CsLaO$_6$Zr$_2$ (space group Amm2), -2% uniaxial strain along [010] | SevenNet-l3i5 (machine-learned potential) | V/N: 15.1 Å^3/atom
tetragonal tungsten silicide | rSCAN | V/N: 13.5 Å^3/atom; vs observed: volume = 13.48 Å³/atom (diffraction)
Hf2SnO6 (space group P-3m1) | PBEsol | average electron effective mass: 0.58 m_0
delafossite copper(I) aluminate (space group R$\bar{3}$m) | LDA | computed lowest direct band-gap energy E$_{dir}$: 2.599 eV
B2 RhY, at 2 GPa | PBE (remark: without LO-TO splitting) | highest-frequency Γ mode without LO–TO splitting: 144 1/cm
FNbSe$_2$ (space group Amm2) | PBE0 (remark: doubtful: the run may have ended in a false, metastable or unconverged electronic or spin state) | computed lowest direct band-gap energy E$_{dir}$: 0.595 eV
AlAu$_3$LaSi (space group P2/m), -3% uniaxial strain along [100] | optB88-vdW | V/N: 20.0 Å^3/atom
Sr2RuSnO6 (space group I4/m) | PBEsol | lattice constant a: 5.587 angstrom | c: 8.118 angstrom | crystallographic density D$_x$: 6.436 g/cm^3 | mean distance to the closest neighbouring atom: 2.108 angstrom | minimum first-shell distance around Sn: 2.051 angstrom | longest center-to-vertex distance in the Sn coordination polyhedron: 2.075 angstrom
HfO$_6$PbSnZr (space group F$\bar{4}$3m) | MACE-MPA-0 (machine-learned potential) | formation energy from the elements: -2.56 eV/atom
normal spinel Mg2TiO4 (space group Fd-3m) | LDA | computed bandgap energy: 4.57 eV
MgO$_4$Ti$_2$ (space group Fd$\bar{3}$m) | revPBE | electronic density of states near the Fermi level (within about 0.4 eV): 0.586 states/eV per atom
GaAl6Sb7 (space group I-4m2) | PET-OMat-S (machine-learned potential) | V/N: 30.2 Å^3/atom